{"compound": "V2CuAu3", "space_group": "Pm", "method": "PET-OMat-S (machine-learned potential)", "remark": "doubtful", "ΔE_mix vs. Cmcm VAu2 and Cmcm VCu2 [meV atom⁻¹]": 6.433}
{"compound": "Ca2Al2O5", "space_group": "Ima2", "system": "Zr substituting for Ca, 1 in 8", "method": "LDA", "net μ_spin per cell [μ_B]": 1.925, "largest on-site spin moment [μ_B]": 0.597}
{"compound": "Ba1 Li2 P2", "space_group": "Fmmm, #69", "method": "r2SCAN", "bulk modulus B_0 [GPa]": 47}
{"compound": "Co2 Cr1 Ir1", "space_group": "Cmcm, #63", "system": "Mn dopant on a Co site (MnCo), sublattice concentration 1/16", "method": "r2SCAN", "remark": "doubtful", "electronic density of states near the Fermi level (within about 0.4 eV) [states/eV per atom]": 0.675, "spin polarization near E_F [%]": -53.02, "net μ_spin per cell [μ_B]": 8.572, "largest on-site spin moment [μ_B]": 3.329}
{"compound": "Ag1 Y5(110)", "space_group": "P4/mmm, #123", "system": "10.0 Å thick film", "method": "HISS", "theoretical band gap [eV]": 0.00}
{"compound": "Heusler ScPd2Sn", "space_group": "Fm-3m", "system": "(110) surface, 4.6 Å film", "method": "PBEsol", "E_surf [J/m^2]": 1.26}
{"compound": "CdI2-type VBr2", "space_group": "P-3m1", "system": "sheet, 2 layers", "method": "HSE06+D3", "remark": "not the ground state", "energy of cleavage [J/m^2]": 0.18}
{"compound": "Ir2 Rh1(0001)", "space_group": "P-3m1, #164", "system": "19.8 Å thick film", "method": "r2SCAN", "E_surf [J/m^2]": 2.47}
{"compound": "Ba1 O1", "space_group": "P42/mnm, #136", "method": "PBEsol", "elastic stiffness coefficient c11 [GPa]": 38.71, "elastic stiffness coefficient c12 [GPa]": 43.48, "elastic stiffness coefficient c13 [GPa]": 53.72, "elastic stiffness coefficient c33 [GPa]": 86.24, "elastic stiffness coefficient c44 [GPa]": 12.89}
{"compound": "As5 Ga1 In6 N2", "space_group": "R3m, #160", "system": "neutral Ga self-interstitial (Ga_{i}), supercell size: 42 atoms, reference: pure elements", "method": "r²SCAN+D3(BJ)", "remark": "doubtful: it includes the strain energy of another functional's geometry", "formation energy [eV]": -0.23}
{"compound": "Br7 Cs1 Lu2", "space_group": "Cmmm, #65", "method": "r2SCAN", "bulk modulus B_0 [GPa]": 31}
{"compound": "Hf1 Ta3", "space_group": "P4/mmm, #123", "method": "r2SCAN", "bulk modulus B_0 [GPa]": 171}
{"compound": "Ti5Pt", "space_group": "Cmmm", "method": "r2SCAN", "electronic density of states near the Fermi level (within about 0.4 eV) [states/eV per atom]": 1.226}
{"compound": "Pd3 Pt4(010)", "space_group": "Immm, #71", "system": "9.8 Å thick film", "method": "v2-sregTM", "theoretical band gap [eV]": 0.00}
{"compound": "Cd1 F6 Hf1", "system": "film, in (001) orientation,, thickness of about 8 Å, with substitution of the outermost F by Br", "method": "HSE12s", "ionisation energy [eV]": 8.71}
{"compound": "In5 Se1(010)", "space_group": "Cm, #8", "system": "5.8 Å thick film", "method": "PBEsol", "avg. NN distance r_NN [Å]": 2.869, "separation of the film's two opposite outermost atomic planes [Å]": 4.070, "minimum interatomic distance [Å]": 2.719}
{"compound": "Fe1 Pt3 V2", "space_group": "Cmmm, #65", "method": "PBEsol", "remark": "not the ground state", "net spin moment [μB per atom]": 0.32}
{"compound": "Au5CuSn6", "space_group": "P-31m", "system": "(11-20) surface, 7.4 Å film", "method": "optPBE-vdW", "remark": "doubtful: it includes the strain energy of another functional's geometry", "E_surf [J/m^2]": 0.70}
{"compound": "Ag1 Bi1 Sr1", "space_group": "P4/nmm, #129", "method": "PET-OMAD-S (machine-learned potential)", "atomic volume [Å³/atom]": 28.7, "expt.": "Ag1 Bi1 Sr1 (P63/mmc): volume = 29.10 Å³/atom (diffraction)"}
{"compound": "Ca1 In9 Sc2", "space_group": "P4/mmm, #123", "system": "neutral Ca-on-Sc antisite (CaSc), 24-atom simulation cell", "method": "HSE06", "electronic density of states near the Fermi level (within about 0.4 eV) [states/eV per atom]": 0.397}
{"compound": "Pb4 Se5 Sn1(100)", "space_group": "C2/m, #12", "system": "12.4 Å thick film", "method": "PBEsol", "electron affinity [eV]": 3.91}
{"compound": "V2FePt6", "space_group": "P-62m", "system": "neutral Pt-on-V antisite, 27-atom cell", "method": "PBEsol", "remark": "not the ground state; doubtful", "net μ_spin per cell [μ_B]": 8.91}
{"compound": "Y4SeS3Te2", "space_group": "C2", "method": "HSE06", "theoretical band gap [eV]": 2.49}
{"compound": "Bi2Se2Te", "system": "S substituting for Se (6-fold site) in a sheet, 1 in 14", "method": "PBEsol", "remark": "doubtful", "electron affinity [eV]": 4.57}